cubic perovskite cesium cadmium fluoride | DFT-PBEsol | lattice constant a: 4.457 Å [measured: a = 4.467 Å (cubic perovskite, 300 K, synchrotron powder x-ray diffraction)]